DFT results

When AgAsS2 (C2/c) is measured, the band gap is 1.95 eV (powder, diffuse reflectance absorption edge). Within G0W0 from r2SCAN, smithite (AgAsS$_{2}$) (space group C2/c) is found to have a computed band gap by G0W0 of 2.28 eV. Within DFT (r2SCAN), the (001) PrPdIn$_{5}$ surface (space group P4/mmm) is found to have a surface energy of 0.81 J/m2. Interstitial Ni in Ta3Ge (space group P42/n) was studied in DFT (r2SCAN), where its binding energy of one added Ni atom equals -1.96 eV, its volume that one added Ni atom takes up equals 13.3 Å³ and its change of the cell's net moment with one Ni atom added equals 0.00 μB. Within DFT (r2SCAN), Mn$_{2}$Fe$_{3}$Ga$_{3}$ (space group Pmmm) is found to have a density of 7.71 g/cm³, an energy above competing phases of 47 meV/atom, a cohesive energy of 3.76 eV/atom and a states at Fermi level of 0.47 per eV per atom. Within r2SCAN+rVV10, double perovskite Ba$_{2}$MgMoO$_{6}$ is found to have a formation energy of -2.96 eV/atom. Ca$_{7}$Ag$_{16}$CuSe$_{16}$ (space group Cm) was studied in HSEsol, where its density equals 6.20 g/cm³ and its energy above competing phases equals 28 meV/atom. Within the study of adsorption in HSE06 (starting from r2SCAN+rVV10's structures), the (100) surface of Sc2GeS (space group I41/amd) (slab: large) is found to have an adsorption energy of H by HSE06 of -0.07 eV. GdLu3O6 (space group Ibca) was studied in hybrid DFT (HSE06), where its computed least direct gap equals 5.15 eV and its computed band gap with spin-orbit coupling equals 5.04 eV. AgIn3Sb2Te2 (space group Fmm2) was studied in HSE06+D3, where its formation energy equals -0.17 eV/atom. Ag$_{2}$CdGeTeS$_{3}$ (space group Cm) was studied in derived from HSE06, and from the study of doping limits (r2SCAN+rVV10, against HSE06's band edges), where its span between the two doping limits equals 0.64 eV. The point defect S$_{\mathrm{I}}$ in SrSI (space group C2/m) was studied in the study of a defect in DD-RSH-CAM (with r2SCAN+rVV10's lattice and size correction), where its defect's donor level by DD-RSH-CAM, below the conduction-band bottom equals 3.24 eV, its defect's acceptor level by DD-RSH-CAM, above the valence-band top equals 1.75 eV and its defect's deepest level by DD-RSH-CAM, from the nearer band edge equals 1.75 eV. Within DFT (r2SCAN), Si at infinite dilution in ordered W$_{0.5}$Mo$_{0.5}$ (space group Fd$\bar{3}$m) is found to have a heat of solution of Si of -0.07 eV, a heat of solution of Si at saturation of 1.23 eV and a change of volume by one atom of Si of -3.6 Å³. HfTaSe4 (space group C2/m) was studied in DFT (r2SCAN), where its volume equals 24.7 Å³/atom. the (110) CeRh$_{2}$Au surface (space group P4/mmm) was studied in DFT (r2SCAN), where its surface energy equals 1.51 J/m2. Ga$_{7}$Al$_{24}$AsN$_{32}$ (space group Cm) was studied in r2SCANh, where its computed band gap equals 2.57 eV. Within DFT (r2SCAN), LuBiO$_{4}$ (space group P2/c) is found to have a density of 9.82 g/cm³, an energy above competing phases of -19 meV/atom and a cohesive energy of 5.18 eV/atom. K$_{2}$NaFeO$_{3}$ (space group Cmce) was studied in DFT (r2SCAN), where its volume equals 16.5 Å³/atom. Within DFT (r2SCAN), KTbTe2 (space group R-3m) is found to have a volume of 35.8 Å³/atom. The (110) surface of HoRuGa3 (space group Pm-3m) was studied in r2SCAN+rVV10, where its surface energy equals 1.72 J/m2. Within r2SCAN+rVV10, the (10$\bar{1}$) La$_{4}$GeAsTe$_{2}$ surface (space group P2/m) is found to have a surface energy of 0.72 J/m2. Experiment gives Cu2ZnGeS4 (phase not stated) an electronic permittivity of 6.3 (Sellmeier extrapolation to infinite wavelength, spectroscopic ellipsometry). wurtzite-kesterite copper zinc germanium sulfide was studied in DFT (r2SCAN), where its electronic permittivity by r2SCAN equals 7.83. Nd$_{5}$Se$_{2}$S$_{2}$ (space group R$\bar{3}$m) was studied in DFT (r2SCAN), where its formation energy equals -1.93 eV/atom. Within py-sc-fermi, on r2SCAN's energies with HSE06's band edges, α-strontium metasilicate (space group C2/c) is found to have a Fermi level at 700 K, above the valence-band top of 1.83 eV and a log10 of the free holes per cm³ at 700 K of 8.5. The (311) surface of WMo3 (space group Fm-3m) was studied in DFT (LDA), where its surface energy equals 3.69 J/m2. Y$_{10}$Sn$_{4}$C$_{3}$ (space group I4/mmm) was studied in DFT (r2SCAN), where its net magnetic moment equals 0.00 μB/atom. Within DFT (r2SCAN), Tc$_{4}$Fe$_{3}$Ga$_{2}$ (space group P$\bar{1}$) is found to have a formation energy of -0.06 eV/atom. Ca2Ge3O8 (space group C2/m) was studied in DFT (r2SCAN), where its electronic permittivity by r2SCAN equals 3.40. Within r2SCAN, against HSE06's band edges, the point defect Sc$_{\mathrm{i}}$ in LuAP (LuAP) is found to have a defect's donor level, below the conduction-band bottom of 1.41 eV, a defect's acceptor level, above the valence-band top of 6.34 eV and a defect's deepest level, from the nearer band edge of 3.72 eV. TlSe-type InGaTe2 (space group I4/mcm) was studied in r2SCAN+rVV10, where its density equals 6.12 g/cm³, its energy above competing phases equals 79 meV/atom, its cohesive energy equals 3.02 eV/atom and its states at Fermi level equals 0.05 per eV per atom. Within RPBE, the (100) Tm$_{2}$V$_{3}$Ge$_{4}$ surface (space group P2$_{1}$/c) is found to have an adsorption energy of N by RPBE of -0.96 eV. Within r2SCAN+rVV10, ZnBeGe$_{2}$N$_{4}$ (space group Pc) is found to have a density of 5.62 g/cm³, an energy above competing phases of 21 meV/atom and a cohesive energy of 4.70 eV/atom. Within r2SCAN, harmonic, SrZn$_{5}$ (space group Pnma) is found to have a lowest optical phonon at Γ (negative if imaginary) by r2SCAN of 43 cm⁻¹, a highest phonon at Γ without the LO shift by r2SCAN of 252 cm⁻¹, a lowest phonon among the waves that double the cell (negative if imaginary) by r2SCAN of 28 cm⁻¹, a most imaginary phonon (negative, or 0 if there is none) by r2SCAN of 0 cm⁻¹, a top of the phonon spectrum by r2SCAN of 252 cm⁻¹ and a mean phonon frequency by r2SCAN of 129 cm⁻¹.